Calculated properties

An isolated sheet of NiCl₂ (nickel chloride) [P6₃mc] (number of layers: 3) was studied in DFT (LDA) (remark: doubtful), where its me* equals 0.98 m_e. Sn₃S₄Se₂ [C2/m] was studied in DFT (LDA), where its me* equals 0.28 m_e. Mg₂ZnS₂Se [Cmc2₁] was studied in vdW-DF2, where its me* equals 0.21 m_e. Within rVV10, ZnSe (zinc selenide) [R-3m] is found to have a me* of 0.13 m_e. Measurements on ZnSe (F-43m) find an electron mass of 0.13 m_e. Within r2SCAN+D4, a sheet of In2TeSe [Cm] (2 layers) is found to have a me* of 0.38 m_e. Within rMS-RPBEl, ordered Ga₂Se₁.₅Te₁.₅ [Cm] is found to have a me* of 0.20 m_e. Within r2SCAN-L, InAl₄BP₆ [Cm] is found to have a me* of 0.28 m_e. Li₂RaGeTeSe₃ [Cm] was studied in DFT (r2SCAN), where its me* equals 0.41 m_e.